Calculated properties

formula & symmetry & case & measured & functional & remark & volume [Å³ per atom] \\
\hline
CoPtNi$_6$Si$_4$ & No. 6 & +0.8% axial strain in the [010] direction & - & MACE-MPA-0 (machine-learned potential) & - & 11.4 \\
RuCoNi$_2$Si$_8$ & No. 10 & at 7.5 GPa & - & PBE & - & 13.1 \\
ZrO$_2$ & No. 137 & - & volume 11.13 Å³/atom (diffraction) & PBEsol & doubtful & 11.1 \\
TaNb$_2$P$_3$ & No. 8 & - & - & PET-MAD-S 1.6 (machine-learned potential) & - & 15.9 \\
RuGe & No. 221 & - & - & r²SCAN+rVV10 & - & 13.6 \\
ordered HgSe$_{0.5}$Te$_{0.5}$ & No. 160 & at 3 GPa & - & vdW-DF-cx & - & 30.7 \\
CaCuOS & No. 47 & - & - & PBE & - & 16.8 \\
CaCdMo2O8 & I-4 & -0.5% biaxial strain in the (100) plane & - & SevenNet-l3i5 (machine-learned potential) & - & 13.3 \\
Si$_2$N$_2$O & No. 36 & -1% axial strain in the [100] direction & unstrained Si2N2O (Cmc21): volume 11.76 Å³/atom (diffraction) & PET-OMat-S (machine-learned potential) & - & 12.1 \\
WMo$_5$ & No. 10 & -1.5% axial strain in the [100] direction & - & PET-OMat-S (machine-learned potential) & - & 15.8 \\
GeSi$_5$C$_5$Sn & No. 146 & (0001)-plane biaxial strain: +1% & - & PBE & - & 13.1 \\
rhombohedral GeSe & - & - & GeSe (Pnma): volume 22.57 Å³/atom (diffraction) & rSCAN & doubtful: it relaxed to a cell whose proportions differ from the given one's by over 8% & 23.8 \\
Pb2SSe & R-3m & - & - & LDA & - & 25.8 \\
CuGaO2 & Cmc21 & - & CuGaO2 (R-3m): volume 11.32 Å³/atom (diffraction) & PBEsol & - & 11.3 \\
LuTaO$_4$ & No. 119 & - & LuTaO4 (P2/c): volume 11.92 Å³/atom (diffraction) & vdW-DF2 & - & 15.2 \\
27R-SiC & No. 160 & - & volume 10.34 Å³/atom (27-layer polytype, diffraction) & PBE+D3 & - & 10.4 \\